First-principles data

Q: What does MACE-MPA-0 (machine-learned potential) give for cubic antiperovskite Sr₃SnO ((001) plane strained biaxially by -2%)?
A: The cell volume per atom is 27 A^3/atom.

Measurements on unstrained InSb (F-43m) find a volume of 33.85 Å³/atom (diffraction).
Q: What does TPSS give for zinc-blende InSb (F-43m) (+1.6% biaxial strain in the (110) plane)?
A: The cell volume per atom is 37 A^3/atom.

As measured, GeAsSe (Pnna) has a volume of 24.94 Å³/atom (diffraction).
Task: estimate the rev-vdW-DF2 result for GeAsSe (#52).
Answer: cell volume per atom 26 A^3/atom

Task: estimate the DFT (r2SCAN) result for SiGe (Pnnm).
Answer: cell volume per atom 21 A^3/atom

Task: estimate the DFT (r2SCAN) result for In₄Al₂P₃Sb₂As (#146) ((101̄0) plane strained biaxially by -1.5%).
Answer: cell volume per atom 27 A^3/atom

Q: What does rVV10 give for W2HfS5Te (P3m1)?
A: The cell volume per atom is 21 A^3/atom.

Task: estimate the DFT (r2SCAN) result for hafnium germanide (Hf₂Ge) (#140) (uniaxial strain ε = +1.5% along [110]).
Answer: cell volume per atom 19 A^3/atom

Task: estimate the PET-OMat-S (machine-learned potential) result for Ti6Cd2P (P-62m).
Answer: cell volume per atom 18 A^3/atom

Q: What does DFT (r2SCAN) give for Bi3In3ZrTe8 (R-3m)?
A: The cell volume per atom is 35 A^3/atom.

Task: estimate the hybrid DFT (HSE06) result for In₂O₂Te (#139).
Answer: cell volume per atom 18 A^3/atom

Q: What does DFT (LDA) give for ThCr2Si2-type BaPd₂As₂?
A: The cell volume per atom is 20 A^3/atom.

Q: What does SevenNet-l3i5 (machine-learned potential) give for Be₂Si₂NAs₃ (#5)?
A: The cell volume per atom is 16 A^3/atom.

Task: estimate the MACE-MPA-0+D3(BJ) (machine-learned potential) result for 1T-Sc₂CCl₂ (#164).
Answer: cell volume per atom 18 A^3/atom

Task: estimate the r2SCAN+D3(BJ) result for molybdenum rhenium sulfide (MoReS₄) (#11) (2 GPa).
Answer: cell volume per atom 17 A^3/atom

Task: estimate the SevenNet-l3i5 (machine-learned potential) result for ScYSe3 (P21/m).
Answer: cell volume per atom 27 A^3/atom

Task: estimate the DFT (r2SCAN) result for Ni5Cu (P-6m2).
Answer: cell volume per atom 11 A^3/atom

Task: estimate the EAM (force field) result for intermetallic Ta₅Ag₃ (#12) ((010) plane strained biaxially by +1.6%).
Answer: cell volume per atom 19 A^3/atom

Task: estimate the HSE06+D3 result for ordered GaSe₀.₆₂₅S₀.₃₇₅ (#156) (1 GPa).
Answer: cell volume per atom 23 A^3/atom

Task: estimate the DFT-PBEsol result for CeNi (Cmcm) (+0.5% uniaxial strain along [010]).
Answer: cell volume per atom 19 A^3/atom

Task: estimate the DFT (r2SCAN) result for Ir2NiSn (P4/mmm).
Answer: cell volume per atom 15 A^3/atom

Q: What does DFT-PBEsol give for Ba2BiTaO6 (R-3)?
A: The cell volume per atom is 16 A^3/atom.

Task: estimate the GAM result for ordered Sn₀.₇₅Ge₀.₂₅Te (#69).
Answer: cell volume per atom 35 A^3/atom

Q: What does DFT-PBEsol give for potassium aluminum selenide (KAlSe₂) (#140)?
A: The cell volume per atom is 25 A^3/atom.

Q: What does DFT-PBEsol give for intermetallic Fe₅Co₆In (#71)?
A: The cell volume per atom is 12 A^3/atom.

In the lab, BiAlCl6 (P21/c) shows a volume of 29.79 Å³/atom (diffraction).
Task: estimate the SevenNet-0 (machine-learned potential) result for bismuth aluminum chloride (BiAlCl₆) (#148).
Answer: cell volume per atom 26 A^3/atom

Q: What does DFT (LDA) give for potassium mercury bromide (KHgBr₃) (#221)?
A: The cell volume per atom is 32 A^3/atom.

Task: estimate the PET-OMat-S (machine-learned potential) result for Ga₅NPAs₃ (#1) (Cm configuration, 37% heteroatomic pairs).
Answer: cell volume per atom 20 A^3/atom

Q: What does DFT (r2SCAN) give for ordered LiBa₀.₅Sr₀.₂₅Ca₀.₂₅Bi (#12)?
A: The cell volume per atom is 30 A^3/atom.

Task: estimate the MACE-MPA-0 (machine-learned potential) result for barium aluminum zirconium oxide (BaAl₂ZrO₆) (#14) ((001) plane strained biaxially by +2.4%).
Answer: cell volume per atom 15 A^3/atom

Q: What does DFT (r2SCAN) give for CuScSeTe (#160)?
A: The cell volume per atom is 27 A^3/atom.

Q: What does DFT-PBEsol give for intermetallic Ag₁₀AlCd (#12)?
A: The cell volume per atom is 17 A^3/atom.

Q: What does HSE06+D3 give for As₄SO₇ (#2)?
A: The cell volume per atom is 17 A^3/atom.